Simulation summary

At the PET-MAD-S 1.6 (machine-learned potential) level, Ca$_{4}$Mg$_{4}$Si$_{3}$Ge (I4mm) ((001) in-plane biaxial strain of +1.5%) shows an E(ε) − E(0) of 3.139 meV atom⁻¹ and a mean biaxial stress (tension positive) of 1.383 GPa.
At the vdW-DF3-opt2 level, SrTiH$_{4}$ (R$\bar{3}$m) shows a calculated band gap E$_{g}$ of 0.00 eV.
At the SevenNet-l3i5 (machine-learned potential) level, Y$_{2}$STeH$_{2}$ (P$\bar{3}$m1) shows an incompressibility of 86 GPa.
At the DFT-HSE06 level, TaMoCo$_{3}$Ni$_{3}$ (Amm2) (remark: without LO-TO splitting) shows a maximum zone-center phonon frequency (no LO-TO splitting) of 300 cm-1.
At the DFT-r2SCAN level, Co2NiAl (P4/mmm) shows a cell volume per atom of 11.3 Å3/atom.
At the DFT-PBEsol level, PdRu$_{6}$ (R$\bar{3}$m) (remark: without LO-TO splitting) shows a maximum zone-center phonon frequency (no LO-TO splitting) of 239 cm-1.
At the DFT (LDA) level, C20H8Cl2Mn2O8S2 (P-1) shows a cell volume per atom of 12.0 Å3/atom. When it is measured, the volume is 13.38 Å³/atom (133 K, diffraction).
At the HSEsol level, CoAl$_{2}$TeO$_{8}$ (Cmmm) shows a magnetization M of 0.08 μB/atom.
According to optB86b-vdW, PbZrO$_{3}$ (lead zirconate) (P4mm) has an electron effective mass m* of 0.33 m_e.
According to Tersoff (force field), 4H-germanium (+1.5% shear, axes [0001] and [11$\bar{2}$0]) has an E(ε) − E(0) of 0.856 meV atom⁻¹ and a shear stress component of 0.803 GPa.
According to PET-OMAD-S+D3(BJ) (machine-learned potential), MgZn$_{5}$S$_{3}$Te$_{3}$ (P3m1) (under uniaxial strain of +1.5% in the [11$\bar{2}$0] direction) has a cell volume per atom of 23.4 Å3/atom.
At the DFT (LDA) level, Hf$_{2}$NiAl$_{3}$ (R$\bar{3}$m) shows an incompressibility of 153 GPa.